{"compound": "Mg3Al2N4", "space_group": "C2/c, no. 15", "system": "-2.25% biaxial strain in (010), no Poisson relaxation", "method": "GLLB-SC", "calculated smallest direct gap [eV]": 5.301}
{"compound": "LuInGa2O6", "space_group": "P-3m1, no. 164", "method": "LDA (VWN)", "calculated smallest direct gap [eV]": 1.780}
{"compound": "Al3P2As", "space_group": "Pmm2, no. 25", "system": "[001], [100] shear strain component = +1.2%", "method": "LDA", "calculated smallest direct gap [eV]": 1.320}
{"compound": "Ge2SiN4", "space_group": "Cc, no. 9", "system": "biaxial ε∥ = +1.5%, (001) plane", "method": "PBE0@PBE", "calculated smallest direct gap [eV]": 4.617}
{"compound": "Ga4TeSeS2", "system": "sheet, +4% biaxial strain in its plane", "method": "WC", "calculated smallest direct gap [eV]": 1.324}
{"compound": "BaSrZr2O6", "space_group": "Pmm2, no. 25", "system": "biaxial ε∥ = +1.5%, (001) plane", "method": "GW (G0W0 from PBE)", "calculated smallest direct gap [eV]": 4.866}
{"compound": "Pb5Zr3Ti2O15", "space_group": "Cm", "system": "+2% uniaxial strain along [100], other dimensions held", "method": "PBEsol", "calculated smallest direct gap [eV]": 2.740}
{"compound": "GaScN2", "space_group": "P3m1", "method": "HSE06", "calculated smallest direct gap [eV]": 3.539}
{"compound": "tausonite (SrTiO3)", "system": "under uniaxial strain of +2.4% in the [110] direction", "method": "GW (G0W0 from LDA)", "calculated smallest direct gap [eV]": 3.598, "measured": "unstrained SrTiO3 (perovskite, Pm-3m): smallest direct gap 3.75 eV (ellipsometry)"}
{"compound": "SnSiO4", "space_group": "P-6m2, no. 187", "method": "HSE06@PBE", "calculated smallest direct gap [eV]": 4.493}
{"compound": "tetragonal Sr2MgMoO6", "method": "PBE", "calculated smallest direct gap [eV]": 2.346, "measured": "band gap 2.7 eV (powder, diffuse reflectance)"}
{"compound": "hexagonal diamond Si", "space_group": "P6_3/mmc, no. 194", "system": "biaxial ε∥ = -0.75%, (0001) plane", "method": "HSE06@PBE", "calculated smallest direct gap [eV]": 1.831, "measured": "unstrained Si (phase not stated): smallest direct gap 3.4 eV (4.2 K, at Γ point)"}